Calculated properties

orthorhombic GaAl2N3 (space group No. 71) | hybrid DFT (HSE06) | computed energy gap 4.12 eV; vs experiment: GaAl2N3 (alloy, P63mc): band gap = 4.87 eV (film, optical transmittance and reflectance)
Ge9C (space group R3m) | HISS | N(E) within ~0.2 eV of EF 0.038 states/eV per atom
trigonal MnTe2 (space group No. 164) | PBEsol+DMFT | largest long-lived d-shell local moment in the paramagnetic state 3.798 μ_B | largest instantaneous d-electron local moment 3.964 μ_B
cubic CaAg2In (space group No. 225), under 1.5 GPa pressure | DFT (PBEsol) | N(E) within ~0.2 eV of EF 0.427 states/eV per atom | ⟨vF⟩ 8.094 10⁵ m/s
tetragonal Mg2PdIn (space group No. 123) | hybrid DFT (HSE06) (remark: doubtful: it includes the strain energy of another functional's geometry) | formation energy from the elements -0.47 eV atom⁻¹
orthorhombic SnGeSi4 (space group No. 44) | DFT (r2SCAN) | hole effective mass mh* harmonically averaged over directions 0.166 m₀ | Hill shear modulus 56.26 GPa | E_Hill 136.8 GPa | Poisson's ratio νH in the Hill approximation 0.216 | Vickers hardness predicted by an empirical model 8.496 GPa
orthorhombic ScPb2TaO6 (space group No. 38) | DFT (PBEsol) (remark: without LO-TO splitting) | ω_max(Γ) 742 cm⁻¹; vs experiment: ScPb2TaO6 (Fm-3m): highest zone-centre phonon = 823 cm⁻¹ (single crystal, Raman scattering)
orthorhombic MgZn3Se3Te (space group No. 25), fixed CdZn3Se3Te cell | HISS | computed min. direct gap 2.519 eV